Crystal & Space group & System & Functional & Remark & ω$_{max}$(Γ) [1/cm] & lab value \\
\hline
half-Heusler TiIrAs & - & at 4 gigapascals & DFT (PBEsol) & without LO-TO splitting & 267 & - \\
In$_2$SnTeO$_8$ & Cmmm & - & DFT (PBEsol) & without LO-TO splitting & 729 & - \\
MgAgCuIn & F-43m & - & DFT-LDA & without LO-TO splitting & 232 & - \\
TaNb$_5$S$_6$ & P$\bar{3}$1m & - & HISS & without LO-TO splitting & 397 & - \\
InGa$_3$N$_3$As & Cm & - & r2SCAN meta-GGA & without LO-TO splitting & 561 & - \\
Nb$_2$Mn & I4/mmm & - & DFT (PBEsol) & without LO-TO splitting & 261 & - \\
GaAl4P5 & R3m & - & DFT (PBEsol) & without LO-TO splitting & 470 & - \\
Li$_2$HgSiS$_3$Te & Cm & - & DFT (PBEsol) & without LO-TO splitting & 514 & - \\
AlBN$_2$ & Pmc2$_1$ & (100)-plane biaxial strain: -1.2% & DFT (PBEsol) & without LO-TO splitting & 1037 & - \\
Cd$_2$Zn$_3$S$_2$Te$_3$ & R3m & - & DFT (PBEsol) & without LO-TO splitting & 311 & - \\
NaIrS$_2$ & R3m & - & r2SCAN meta-GGA & without LO-TO splitting & 347 & - \\
Ca$_3$Al$_2$As$_4$ & C2/c & - & DFT (PBEsol) & without LO-TO splitting & 363 & - \\
Hf$_2$ZrSnSe$_8$ & C2/m & - & r²SCAN+rVV10 & without LO-TO splitting & 237 & - \\
AgCu$_2$AsTe$_4$ & I$\bar{4}$2m & - & DFT (PBEsol) & without LO-TO splitting & 193 & - \\
Ag3AuO2 & R-3m & - & DFT (PBEsol) & without LO-TO splitting & 563 & - \\
open-framework elemental silicon (Si24) & Cmcm & (010) biaxial strain, ε$_∥$ = +1%, ε$_⊥$ = 0 & r2SCAN meta-GGA & without LO-TO splitting & 522 & unstrained Si (Fd-3m): highest zone-centre phonon = 520 cm⁻¹ (Raman scattering) \\
FeAuF$_6$ & R$\bar{3}$ & - & HSE06 hybrid DFT & without LO-TO splitting & 589 & - \\
ilmenite-type manganese metastannate & - & - & SevenNet-l3i5 (machine-learned potential) & not the ground state; without LO-TO splitting & 575 & - \\
CoAsO$_4$ & C2/m & at 2 gigapascals & rVV10 & without LO-TO splitting & 631 & - \\
ordered CdSe$_{0.5}$Te$_{0.5}$ & P3m1 & - & DFT (PBEsol) & without LO-TO splitting & 175 & - \\
CsAcSe$_2$ & P6$_3$/mmc & in the unit cell of CsAcS$_2$ & r2SCAN meta-GGA & without LO-TO splitting & 183 & - \\
LaCu$_2$BiO$_2$Se$_2$ & P4mm & - & AM05 & without LO-TO splitting & 423 & - \\
Sc$_3$Au$_2$Zn & P4/mmm & - & DFT (PBEsol) & without LO-TO splitting & 239 & - \\
B8 barium monoxide & - & +2.4% uniaxial deformation along [1$\bar{1}$00], cell otherwise fixed & DFT (PBEsol) & without LO-TO splitting & 417 & unstrained BaO (Fm-3m): highest zone-centre phonon = 146 cm⁻¹ (infrared TO mode) \\